Computed values

Crystal, Symmetry, Case, measured, Theory, Remark, Result
ordered ZnS0.4Se0.6, "I-4m2, No. 119", +1.5% (100) biaxial strain, -, WC, -, conduction-band effective mass 0.10 m0
ordered Ge0.125Si0.875C, "R3m, No. 160", +1.6% (0001) biaxial strain, -, HSE06, -, calculated bandgap 2.32 eV
BaSrTi2O6, "I4mm, No. 107", "ε_[100] = +1%, uniaxial", -, PBE, doubtful, reciprocal of the direction-averaged inverse hole effective mass 1.167 m0
2H-Ag, -, -, volume 17.81 Å³/atom (diffraction), vdW-DF-C09, -, volume 16.7 Å3/atom
hcp Y, "P63/mmc, No. 194", at p = 4 GPa, "Y (α, P63/mmc) at ambient pressure: a = 3.648, c = 5.732 Å (298 K); Y (α, hcp, P63/mmc) at ambient pressure: density 4.469 g/cm³", PBE, -, a-axis lattice constant 3.544 Å; c 5.536 Å; ρ_calc 4.903 g/cm³; mean nearest-neighbor separation 3.442 Å; shortest Y–neighbor distance in the first coordination shell 3.442 Å; maximum first-shell bond length around yttrium 3.544 Å
Li2CuBi, "Fm-3m, No. 225", at p = 8 GPa, -, PBEsol, -, minimum optical phonon frequency ω_min at the Γ point (imaginary modes negative) 83.86 1/cm
tetragonal AgGaS2, -, -, volume 21.15 Å³/atom (diffraction), PBEsol, -, volume 21.0 Å3/atom
B2 TiRh, Pm-3m, -, TiRh (P4/mmm): volume 14.95 Å³/atom (diffraction), PET-MAD-S 1.6 (machine-learned potential), -, volume 14.8 Å3/atom
CdZnSSe, "P3m1, No. 156", "ε_biax = +3% in the (11-20) plane, all other strains zero", -, Stillinger-Weber (force field), -, strain energy 20.18 meV atom⁻¹; average in-plane stress (tensile positive) 4.266 GPa
In2Ga, "Cmmm, No. 65", -, -, LDA, -, volume 22.4 Å3/atom
Si4Ge3, "C2/m, No. 12", -, -, LAK, -, calculated bandgap 0.00 eV
TmFe2In, Fm-3m, -, -, MACE-MPA-0 (machine-learned potential), -, Hill-averaged shear modulus GH 26.23 GPa; VRH Young's modulus 70.77 GPa; elastic stiffness coefficient c11 104.9 GPa; elastic stiffness coefficient c12 64.76 GPa; elastic stiffness coefficient c44 31.36 GPa; Poisson's ratio (Voigt–Reuss–Hill average) 0.349
MgY2Se4, "P-6m2, No. 187", -, -, PBE, -, static k value 13.9
InAlTe2, R-3m, -, -, SevenNet-l3i5 (machine-learned potential), -, Hill-averaged shear modulus GH 13.69 GPa; VRH Young's modulus 35.97 GPa; elastic stiffness coefficient c11 54.71 GPa; elastic stiffness coefficient c12 18.96 GPa; elastic stiffness coefficient c13 25.66 GPa; elastic stiffness coefficient c33 40.30 GPa
HfZrSiO6, "P3m1, No. 156", -, -, PBE, -, volume 10.1 Å3/atom
ordered Si0.5Ge0.5, "R-3m, No. 166", -1% (0001) biaxial strain, "Si0.5Ge0.5 (diamond-type random alloy, Fd-3m): highest zone-centre phonon 490 cm⁻¹ (film, 300 K, Raman scattering)", SevenNet-l3i5 (machine-learned potential), without LO-TO splitting, highest phonon wavenumber at q = 0 (without LO–TO splitting) 461 1/cm
ordered NiGe0.125Si0.875, "Cm, No. 8", +1.6% (001) biaxial strain, -, r2SCAN, -, D(E) averaged from about 0.4 eV below to about 0.4 eV above EF 0.296 states/eV per atom; average in-plane stress (tensile positive) 3.037 GPa
TiSiO4, F-43m, -, -, PBE, doubtful, reciprocal of the direction-averaged inverse hole effective mass 1.665 m0
TaSi5C5Sn, "P3m1, No. 156", -, -, PET-OMat-S (machine-learned potential), -, enthalpy of formation 0.17 eV atom⁻¹
cubic Cs2NaFeF6, "Fm-3m, No. 225", -, volume 16.68 Å³/atom (diffraction), BLYP, -, volume 17.6 Å3/atom
Cu2Sc2S3Se, "C2, No. 5", "ε_[100] = -1%, uniaxial", -, PBEsol, -, maximum first-shell bond length around copper 2.444 Å
Pb5S2SeTe2, "R3m, No. 160", -, -, LDA, -, enthalpy of formation -0.37 eV atom⁻¹
TiTaMo2, "P4/mmm, No. 123", -, -, revPBE, -, volume 16.6 Å3/atom
ordered Si0.5Ge2.5P4, "Pm, No. 6", -, -, SevenNet-0 (machine-learned potential), -, volume 23.2 Å3/atom
Sr2NiWO6, P4/mcc, -, -, PBEsol, "not the ground state; doubtful: the average over energy may be far from the value at the Fermi level itself, and can even change the other way", D(E) averaged from about 0.4 eV below to about 0.4 eV above EF 0.273 states/eV per atom
pyrite-type CdSe2, -, -, -, PBE, -, conduction-band effective mass 0.42 m0
PtNiGeSi, "Pmc21, No. 26", "ε_[001] = +3%, uniaxial", -, PBE, -, volume 14.8 Å3/atom
CaZrPd2Pb, "Cmmm, No. 65", -, -, PBE, -, D(E) averaged from about 0.2 eV below to about 0.2 eV above EF 0.511 states/eV per atom
Lu2ScNb, "Pmm2, No. 25", -, -, LAK, -, D(E) averaged from about 0.2 eV below to about 0.2 eV above EF 0.957 states/eV per atom; Fermi-surface average of vF 2.578 10⁵ m/s
RuNbN2, "P4/mmm, No. 123", -, -, SevenNet-l3i5 (machine-learned potential), without LO-TO splitting, highest phonon wavenumber at q = 0 (without LO–TO splitting) 300 1/cm
TaMoSe4, "Cm, No. 8", -1% (100) biaxial strain, -, optB88-vdW, -, calculated bandgap 0.00 eV
NaLi2F3, "Immm, No. 71", at p = 6 GPa, -, PBEsol, -, maximum first-shell bond length around sodium 2.173 Å; ΔV/V0 -7.944 %